Computed values

formula & space group & case & measured & functional & cell volume per atom [A^3/atom] \\
\hline
tetragonal AgAl$_6$Sn & #123 & - & - & GAM & 17 \\
ε-indium sulfide & - & - & volume 21.83 Å³/atom (diffraction) & DFT (r2SCAN) & 22 \\
IrRh4 & I4/m & - & - & vdW-DF3-opt2 & 14 \\
orthorhombic Sb$_4$N$_6$O & #58 & - & - & MACE-MPA-0 (machine-learned potential) & 23 \\
Ti2Co4CuRh & P4/mmm & at 7.5 GPa & - & PET-OMat-S (machine-learned potential) & 12 \\
monoclinic Y$_4$Hf$_2$As$_5$P & #8 & +2.4% [010] uniaxial strain & - & MACE-MPA-0 (machine-learned potential) & 23 \\
MnCo4Al5 & P4/mmm & - & - & SevenNet-0 (machine-learned potential) & 12 \\
monoclinic Pt$_3$PdGe$_4$ & #6 & - & - & DFT (PBEsol) & 16 \\